DFT results

[DFT-PBEsol] BaMgO2 [P4/nmm], pressurized to 8 GPa: volume per atom = 13.8 A^3/atom
[DFT-HSE06] NbIrCuPt [Pmmm]: volume per atom = 14.6 A^3/atom
[DFT-PBEsol] Cd4ZnTe5 [R3m] (remark: doubtful): mean electronic dielectric constant ε∞ = 9.144, lattice thermal conductivity at 300 K, averaged over x, y and z = 4.246 W/m-K, κL perpendicular to c at 300 K = 4.285 W/m-K, lattice thermal conductivity κL along c at 300 K = 4.168 W/m-K, average lattice thermal conductivity of the isotopically pure crystal at 300 K = 4.316 W/m-K, direction-averaged n(0) = 3.024
[DFT-PBEsol] scandium orthovanadate (ScVO4) [P2/c], under uniaxial strain of -0.8% in the [010] direction (remark: without LO-TO splitting): ω_max(Γ) = 848 cm^-1; vs observed: unstrained ScVO4 (I41/a): highest zone-centre phonon = 826.1 cm⁻¹ (powder, Raman)
[PET-OMat-S (machine-learned potential)] CaMgAgLa [F-43m]: longitudinal sound velocity vl (polycrystalline) = 3.522 km/s, isotropic aggregate VS = 1.862 km/s, Debye temperature from elastic wave velocities = 202.3 K
[DFT-HSE06] strontium zirconium trioxide (SrZrO3) [Pnma], (001)-plane biaxial strain: +2%, cell clamped out of plane: theoretical energy gap = 5.15 eV
[r2SCAN+rVV10] TiWCrC3 [P3m1]: volume per atom = 9.8 A^3/atom
[DFT-PBEsol] Hf2GaC [R-3m], +1.5% axial strain along [11-20] at fixed cross-section: density of states within about 0.2 eV of the Fermi energy = 0.283 states/eV per atom, ⟨vF⟩ = 6.271 10⁵ m/s, ΔE vs. the undeformed cell = 3.335 meV atom⁻¹, uniaxial tensile stress (negative in compression) = 4.464 GPa